{"compound": "ordered Ta0.5Nb0.5Ru", "space_group": "P4/mmm", "method": "PBEsol", "volume [Å³ per atom]": 15.6}
{"compound": "Rb", "space_group": "Im-3m", "method": "PW91", "volume [Å³ per atom]": 74.1, "experiment": "volume 88.14 Å³/atom (77 K, diffraction)"}
{"compound": "diamond (C)", "system": "(001) plane strained biaxially by -0.8%", "method": "SCC-DFTB (tight binding)", "volume [Å³ per atom]": 5.6, "experiment": "unstrained C (Fd-3m): volume 5.67 Å³/atom (323 K, diffraction)"}
{"compound": "VTi2CN2", "space_group": "I4/mmm", "method": "r2SCAN", "volume [Å³ per atom]": 9.3}
{"compound": "Au", "system": "(110) plane strained biaxially by +3%", "method": "MACE-MPA-0 (machine-learned potential)", "volume [Å³ per atom]": 18.5, "experiment": "unstrained Au (Fm-3m): volume 16.96 Å³/atom (diffraction)"}
{"compound": "ordered Rb0.25K0.75Br", "space_group": "Pm-3m", "method": "PBEsol", "volume [Å³ per atom]": 36.6}
{"compound": "NaNCO", "space_group": "R3m", "system": "(0001) plane strained biaxially by +1%", "method": "PBEsol", "volume [Å³ per atom]": 14.4, "experiment": "unstrained NaNCO (R3m): volume 13.93 Å³/atom (diffraction)"}
{"compound": "ZrMo2CN2", "space_group": "P3m1", "method": "r2SCAN", "volume [Å³ per atom]": 10.9}
{"compound": "stishovite (SiO2)", "space_group": "P42/mnm", "method": "revPBE", "volume [Å³ per atom]": 8.2, "experiment": "volume 7.79 Å³/atom (diffraction)"}
{"compound": "magnesium lithium oxide MgLi2O2", "space_group": "P-3m1", "method": "PBE+D3(BJ)", "volume [Å³ per atom]": 8.3}
{"compound": "ZrSiS", "space_group": "P4/nmm", "method": "PBEsol", "volume [Å³ per atom]": 16.6, "experiment": "volume 16.86 Å³/atom (diffraction)"}
{"compound": "ScInN2", "space_group": "P3m1", "system": "-2% biaxial strain in the (0001) plane", "method": "PBEsol", "volume [Å³ per atom]": 14.5}